DFT results

Zn$_4$CaSrP$_4$ (010) (No. 12), slab thickness = 4.0 Å by HSE06@PBE → calculated electronic band gap 2.34 eV
rocksalt lead telluride (No. 225), $\mathrm{Bi_{Pb}}$ defect, 1 out of 16 by PBE → lattice parameter a 6.558 Å, average nearest-neighbor distance at the 6-coordinate dopant site 3.236 Å, per-atom volume change ΔV/V$_0$ -0.179 %
calcium magnesium silicide (CaMgSi) (No. 62), (001) surface plane, slab thickness = 8.2 Å by LDA (remark: doubtful: it includes the strain energy of another functional's geometry) → E$_{surf}$ 0.98 J/m2
chromium tantalate (CrTaO$_4$) (No. 109), (110) surface plane, slab thickness = 4.7 Å by PBEsol → magnetic moment per atom 0.50 Bohr magnetons per atom
CsCl-type nickel monoaluminide (110), slab thickness = 10.2 Å by PBE → E$_{vac}$ − E$_F$ 4.77 eV [experiment: work function = 4.81 eV (CsCl structure (B2), (110) face, photoemission low-energy cutoff)]
Sn4S5Se3 (Cm) by HSE06@PBE → calculated electronic band gap 1.18 eV [experiment: SnS1.25Se0.75 (alloy, P-3m1): optical gap = 1.71 eV (300 K, piezoreflectance)]
zincblende cadmium selenide (No. 216) by bond-order (force field) → B$_0$ 52 GPa [experiment: CdSe (wurtzite, P63mc): bulk modulus = 53 GPa]
WCuSrBaO$_6$ (No. 82) by PBE → calculated electronic band gap 0.00 eV
Cr$_7$W$_6$ (No. 166) by PET-OMat-S (machine-learned potential) → atomic volume 13.8 Å³/atom
SnTiMgO$_5$ (No. 36) by rigid-ion Morse (force field) → transverse sound velocity v$_t$ of the polycrystalline aggregate 4.028 km/s, θ$_D$ from elastic constants 580.1 K
Zr$_2$Hf$_3$N$_5$ (No. 71), $\mathrm{Va_{N}}^{0}$ defect (site 3 of 3), supercell of 30 atoms by rSCAN → mean density of states in a window of roughly ±0.4 eV centred on E$_F$ 0.293 states/eV per atom
In$_2$PSb (No. 160) by PET-OMat-S (machine-learned potential) → atomic volume 31.4 Å³/atom
germanium phosphide (GeP), $\mathrm{As_{Ge}}$ defect (site 3 of 3) in a sheet, 1 out of 18 by PBEsol → electron affinity χ 4.28 eV
Ga$_7$As$_3$Sb$_4$ (No. 1), $\mathrm{Va_{Ga}}^{0}$ defect (site 4 of 7), 28 atoms per supercell, pure elements as reference by PET-MAD-S 1.6+D3(BJ) (machine-learned potential) → energy of formation 2.43 eV
W6PS5Se6, sheet, middle pair by PBE → pair interaction energy (negative = attractive) -0.040 eV
CdHfCl6 (R3), sheet, 1 layer by PBE → ionization potential 8.02 eV
Pt$_3$IrSi$_4$ (No. 6), $\mathrm{Va_{Ir}}^{0}$ defect, 32 atoms per supercell, pure elements as reference by PET-MAD-S 1.6 (machine-learned potential) → energy of formation 2.24 eV
Bi$_2$LaLi (100) (No. 129), slab thickness = 6.8 Å by PBEsol (remark: doubtful) → mean density of states in a window of roughly ±0.2 eV centred on E$_F$ 0.149 states/eV per atom
CuZr2 (I4/mmm), (001) surface, 5.5 Å film by r2SCAN → E$_{vac}$ − E$_F$ 3.72 eV
Zn$_3$Sc (0001) (No. 194), slab thickness = 6.6 Å by AM05 (remark: doubtful) → mean density of states in a window of roughly ±0.2 eV centred on E$_F$ 0.385 states/eV per atom
Au$_2$Rb$_2$I$_3$Cl$_3$ (No. 1) by PET-OMat-S+D3(BJ) (machine-learned potential) → B$_0$ 11 GPa
AlGaSbAs (No. 160), $\mathrm{Al_{i}}^{0}$ defect, 28 atoms per supercell, pure elements as reference by LDA (remark: doubtful: it includes the strain energy of another functional's geometry) → energy of formation 1.80 eV
MnYSi (No. 129) by PBEsol → magnetic moment per atom 0.62 Bohr magnetons per atom
antimony arsenide (SbAs) (No. 160), $\mathrm{Va_{As}}^{0}$ defect, supercell of 32 atoms by LAK → mean density of states in a window of roughly ±0.4 eV centred on E$_F$ 0.251 states/eV per atom